DFT results

Task: estimate the DFT (PBEsol) result for AgInSnTe4 (I-4, No. 82).
Answer: volume 32.9 Å³ per atom

Task: estimate the PET-OMat-S (machine-learned potential) result for Hf2Ir2Co2GaAl (P-4m2, No. 115).
Answer: volume 15.0 Å³ per atom

Q: What does DFT (PBEsol) give for AgTlMnTe2 (F222, No. 22) (2 GPa)?
A: The volume is 25.3 Å³ per atom.

Q: What does DFT (PBEsol) give for In3P2Sb (I4/mmm, No. 139) (3 GPa)?
A: The volume is 22.0 Å³ per atom.

Q: What does mBEEF give for YCo (Cmcm, No. 63) (uniaxially strained by -2% along [100])?
A: The volume is 20.0 Å³ per atom.

Task: estimate the PET-MAD-S 1.6 (machine-learned potential) result for ordered In0.5Ga0.5As (P3m1, No. 156).
Answer: volume 25.7 Å³ per atom

Task: estimate the HSE06+D3 result for CS2 (Cmce, No. 64).
Answer: volume 29.5 Å³ per atom

Task: estimate the DFT (PBEsol) result for In3As2Sb (P-3m1, No. 164).
Answer: volume 24.2 Å³ per atom

Task: estimate the r²SCAN+D3(BJ) result for C6Al2Cl10N2S4 (P-1, No. 2).
Answer: volume 21.8 Å³ per atom
In experiments on it, the volume is 22.63 Å³/atom (293 K, diffraction).

Q: What does PET-OMat-S (machine-learned potential) give for Au2InBi2 (P21/m)?
A: The volume is 26.9 Å³ per atom.

Task: estimate the DFT (PBEsol) result for SiO2 (C2/m).
Answer: volume 8.2 Å³ per atom
When SiO2 (P3221) is measured, the volume is 12.56 Å³/atom (298 K, diffraction).

Task: estimate the GAM result for ThCuPO (P4/nmm, No. 129) (ε_biax = +2% in the (110) plane).
Answer: volume 16.1 Å³ per atom

Task: estimate the DFT (PBEsol) result for Na6Fe2O5 (Cm).
Answer: volume 14.9 Å³ per atom

Task: estimate the r2SCAN meta-GGA result for Ga6AlP6As (R3m) (at 2 GPa).
Answer: volume 20.2 Å³ per atom

Q: What does MACE-MPA-0 (machine-learned potential) give for Nb2AuC (P63/mmc) (+3% biaxial strain in the (11-20) plane)?
A: The volume is 15.6 Å³ per atom.

Q: What does r2SCAN meta-GGA give for BaOsGeO6 (P-31m, No. 162)?
A: The volume is 14.9 Å³ per atom.

Task: estimate the HSE06 hybrid DFT result for PdGe (F-43m).
Answer: volume 21.7 Å³ per atom
In experiments on PdGe (Pnma), the volume is 15.75 Å³/atom (diffraction).

Q: What does MACE-MPA-0 (machine-learned potential) give for WCo5 (P-62m, No. 189)?
A: The volume is 11.4 Å³ per atom.

Q: What does vdW-DF3-opt2 give for Ag7In (Pmmm)?
A: The volume is 17.8 Å³ per atom.

Task: estimate the DFT (PBEsol) result for Y3CoGaS7 (P63, No. 173) (AFM, alternating (0001) planes).
Answer: volume 19.3 Å³ per atom

Q: What does DFT (PBEsol) give for NaAgGa2Te4 (I-42m, No. 121)?
A: The volume is 31.5 Å³ per atom.

Task: estimate the DFT (PBEsol) result for CoCu2Al2 (I4/mmm, No. 139).
Answer: volume 12.7 Å³ per atom

Q: What does MACE-MPA-0 (machine-learned potential) give for Sc3HfN4 (Cmmm, No. 65)?
A: The volume is 11.4 Å³ per atom.

Q: What does HISS give for EuPd3B (Pm-3m, No. 221)?
A: The volume is 16.4 Å³ per atom.
Experimentally, it has a volume of 14.78 Å³/atom (diffraction).